First-principles data

Experimentally, SiSSe (phase not stated) has a density of 2.63 g/cm³ (orthorhombic, shock-synthesised). With PBE+D3(BJ), we obtain for SiSSe (space group P3m1) a density of 3.993 g/cm³, a mean distance to the nearest neighbour of 2.371 Å, a lattice constant a of 3.371 Å, a lattice constant c of 5.878 Å and a mean distance from the Si site to its 6 nearest neighbours of 2.386 Å.
Calculations on Ge₂As₂STe₄ (space group Cm, monoclinic) with PBE yield a density of 5.336 g/cm³, a mean distance to the nearest neighbour of 2.598 Å, a lattice constant a of 13.35 Å, a lattice constant b of 5.804 Å, a lattice constant c of 9.459 Å and a β of the conventional cell of 134.7 °.
In the lab, ZnLaSbO (P4/nmm) shows a = 4.226, c = 9.538 Å (powder, 293 K, X-ray diffraction). With PBE, we obtain for ZnLaSbO (space group P4/nmm, tetragonal) a density of 6.529 g/cm³, a mean distance to the nearest neighbour of 2.580 Å, a lattice constant a of 4.246 Å, a lattice constant c of 9.649 Å and a mean distance from the Sb site to its 4 nearest neighbours of 2.744 Å.
Calculations on Na₂Tl (space group P6/mmm, hexagonal) with PBEsol yield a density of 5.022 g/cm³, a mean distance to the nearest neighbour of 3.170 Å, a lattice constant a of 5.465 Å, a lattice constant c of 3.201 Å and a mean distance from the Na site to its 11 nearest neighbours of 3.372 Å.
In the lab, Sb2S3 (stibnite, Pnma) shows a density of 4.63 g/cm³ (specific gravity of mineral). With PBEsol, we obtain for Sb2S3 (space group Immm) a density of 5.133 g/cm³, a mean distance to the nearest neighbour of 2.710 Å, a lattice constant a of 3.687 Å, a lattice constant b of 5.484 Å, a lattice constant c of 21.74 Å and a mean distance from the S site to its 6 nearest neighbours of 2.831 Å.
Calculations on scandium orthoniobate (ScNbO₄) (space group P-4m2, tetragonal) with PBEsol yield a density of 5.370 g/cm³, a mean distance to the nearest neighbour of 2.003 Å, a lattice constant a of 3.480 Å, a lattice constant c of 5.155 Å and a mean distance from the Sc site to its 4 nearest neighbours of 2.040 Å.
With PBEsol, we obtain for MoTiN (space group P2₁/c, monoclinic) a density of 7.362 g/cm³, a mean distance to the nearest neighbour of 2.024 Å, a lattice constant a of 4.973 Å, a lattice constant b of 5.948 Å, a lattice constant c of 5.060 Å and a β of the conventional cell of 108.0 °.
In experiments on CuCl (γ, zincblende, F-43m), the density is 4.14 g/cm³. With PBE, we obtain for NaCl-type cuprous chloride a density of 4.821 g/cm³, a mean distance to the nearest neighbour of 2.574 Å, a lattice constant a of 5.148 Å and a shortest distance from Cu to another atom of 2.574 Å.
With PBE, we obtain for CuCoSe2 (space group P3m1) (remark: not the ground state) a density of 5.815 g/cm³, a mean distance to the nearest neighbour of 2.326 Å, a lattice constant a of 3.799 Å, a lattice constant c of 6.406 Å and a mean distance from the Co site to its 4 nearest neighbours of 2.316 Å.
With PBE, we obtain for TiWN₂ (space group P3m1, trigonal) a density of 10.73 g/cm³, a mean distance to the nearest neighbour of 2.146 Å, a lattice constant a of 2.872 Å, a lattice constant c of 11.25 Å and a mean distance from the Ti site to its 6 nearest neighbours of 2.166 Å.
With PBE, we obtain for In₃ScO₆ (space group R32, rhombohedral) (ordered R32 structure with 38% unlike-atom pairs) a density of 6.219 g/cm³, a mean distance to the nearest neighbour of 2.127 Å, a lattice constant a of 5.522 Å and a lattice constant c of 29.45 Å.
With r²SCAN, we obtain for Sn₂HfPb₃O₉ (space group Cmmm, orthorhombic) a density of 9.529 g/cm³, a mean distance to the nearest neighbour of 2.188 Å, a lattice constant a of 5.780 Å, a lattice constant b of 17.36 Å, a lattice constant c of 4.105 Å and a mean distance from the Sn site to its 6 nearest neighbours of 2.044 Å.
With PBE, we obtain for SiGe₅P₈ (space group Pm, monoclinic) a density of 3.256 g/cm³, a mean distance to the nearest neighbour of 2.329 Å, a lattice constant a of 9.881 Å, a lattice constant b of 3.801 Å, a lattice constant c of 9.948 Å and a β of the conventional cell of 119.3 °.
With PBEsol, we obtain for InAlP2 (space group Ima2) a density of 3.713 g/cm³, a mean distance to the nearest neighbour of 2.410 Å, a lattice constant a of 8.016 Å, a lattice constant b of 8.019 Å and a lattice constant c of 11.34 Å.
Calculations on Pd₂CoSi₆ (space group Immm, orthorhombic) with PBE yield a density of 5.392 g/cm³, a mean distance to the nearest neighbour of 2.372 Å, a lattice constant a of 3.907 Å, a lattice constant b of 5.861 Å, a lattice constant c of 11.84 Å and a mean distance from the Pd site to its 8 nearest neighbours of 2.508 Å.
As measured, InN (P63mc) has a density of 6.81 g/cm³ (298 K). Calculations on rock salt indium(III) nitride (initial space group Cmcm) with PBE yield a density of 8.245 g/cm³, a mean distance to the nearest neighbour of 2.350 Å, a lattice constant a of 4.699 Å and a shortest distance from In to another atom of 2.350 Å.
Experimentally, CdS (P63mc) has a density of 4824 kg/m³ and a = 4.135, c = 6.712 Å (wurtzite, 298 K, X-ray diffraction). Calculations on wurtzite CdS (space group P63mc) with PBE+D3(BJ) yield a density of 4.808 g/cm³, a mean distance to the nearest neighbour of 2.529 Å, a lattice constant a of 4.135 Å, a lattice constant c of 6.739 Å and a shortest distance from Cd to another atom of 2.529 Å.
With PBE, we obtain for PbCdO₂ (space group P4/mmm, tetragonal) a density of 9.164 g/cm³, a mean distance to the nearest neighbour of 2.512 Å, a lattice constant a of 3.561 Å, a lattice constant c of 5.024 Å and a mean distance from the Pb site to its 6 nearest neighbours of 2.516 Å.
With PBEsol, we obtain for Ti3AlN (space group Pm-3m) (-0.75% biaxial strain in the (001) plane) a density of 4.496 g/cm³, a mean distance to the nearest neighbour of 2.206 Å, a shortest distance from N to its first shell of neighbours of 2.030 Å, a longest distance from N to its first shell of neighbours of 2.067 Å and a strain normal to the (001) plane of 1.047 %.
Measurements on GaCo (Pm-3m) find a = 2.86 Å (B2). With PBE, we obtain for B2 GaCo a density of 8.845 g/cm³, a mean distance to the nearest neighbour of 2.503 Å, a lattice constant a of 2.891 Å and a mean distance from the Ga site to its 8 nearest neighbours of 2.503 Å.
With PBE+D3(BJ), we obtain for HfTiSSe3 (space group P3m1) a density of 6.305 g/cm³, a mean distance to the nearest neighbour of 2.576 Å, a lattice constant a of 3.578 Å, a lattice constant c of 23.54 Å and a mean distance from the Ti site to its 6 nearest neighbours of 2.562 Å.
In experiments on unstrained CdGa2S4 (defect chalcopyrite, I-4), the density is 4.03 g/cm³. Calculations on cadmium gallium sulfide (CdGa₂S₄) (space group Fd-3m, cubic) (+1.2% uniaxial strain parallel to [001]) with r²SCAN yield a density of 4.455 g/cm³, a mean distance to the nearest neighbour of 2.471 Å, a shortest distance from S to its first shell of neighbours of 2.465 Å, a longest distance from S to its first shell of neighbours of 2.501 Å and a mean transverse strain of -0.518 %.
With PBEsol, we obtain for AlGaAs2 (space group Pmn21) a density of 4.452 g/cm³ and a mean distance to the nearest neighbour of 2.458 Å.
Calculations on Al₃Sc₂B₃N₈ (space group Pm, monoclinic) with r²SCAN yield a density of 3.445 g/cm³, a mean distance to the nearest neighbour of 1.720 Å, a lattice constant a of 5.440 Å, a lattice constant b of 3.007 Å, a lattice constant c of 9.292 Å and a β of the conventional cell of 90.06 °.